First-principles data

CaScPt₂ (Amm2) | BEEF-vdW | DOS within ~0.4 eV of E_F: 0.544 states/eV per atom
NiSn₄ (I4/mmm), (001) plane strained biaxially by +1.2% | DFT-r2SCAN | volume per atom: 24.1 Å^3/atom
Ba₂BiSbO₆ (R3̄), (0001) plane strained biaxially by +1% | DFT-r2SCAN | volume per atom: 15.9 Å^3/atom; vs experiment: unstrained Ba2BiSbO6 (R-3): volume 15.66 Å³/atom (diffraction)
KAgCl2 (R-3m), on the lattice of KAuCl2 | DFT-HSE06 | calculated direct gap E_g,dir: 5.415 eV
K₂CaI₃Br (Cm) | DFT-PBEsol (remark: doubtful) | effective mass of electrons: 0.72 mₑ
Zr₂VIn₃ (R3̄m) | PET-OMat-S (machine-learned potential) (remark: without LO-TO splitting) | maximum zone-center phonon frequency (no LO-TO splitting): 316 1/cm
C₂I₄S₂ (P2₁/c) | mBEEF | effective mass of electrons: 0.80 mₑ
LiRhS2 (P-3m1) | DFT-r2SCAN | volume per atom: 15.7 Å^3/atom
Pb₄MgS₃Se₂ (I4mm), lattice fixed to that of Pb₄CdS₃Se₂ | PET-OMat-S (machine-learned potential) | minimum optical phonon frequency ω_min at the Γ point (imaginary modes negative): -67.27 1/cm
Mg2Hg2TeSe3 (Fmm2) | DFT-r2SCAN | formation energy per atom: -0.78 eV/atom
Ti3ReAu2 (P4/mmm) | DFT-HSE06 | volume per atom: 16.4 Å^3/atom
ordered Na₁.₇₅Li₀.₂₅Te (P4̄3m) | DFT-PBEsol (remark: doubtful) | mean phonon thermal conductivity κ_ph at a temperature of 300 K: 1.870 W/mK | mean phonon thermal conductivity κ_ph at room temperature, excluding phonon-isotope scattering: 1.879 W/mK
HfTiHg (P4/nmm) | DFT-HSE06 | incompressibility: 106 GPa
Ga₃PAsSb (Cm) | mBJ | calculated VBM–CBM gap: 1.24 eV
SrNiZn2 (R3m) | DFT-HSE06 | formation energy per atom: -0.20 eV/atom
B2 IrAl (Pm-3m), -2.25% uniaxial strain along [001], other dimensions held | DFT-r2SCAN | minimum optical phonon frequency ω_min at the Γ point (imaginary modes negative): 308.2 1/cm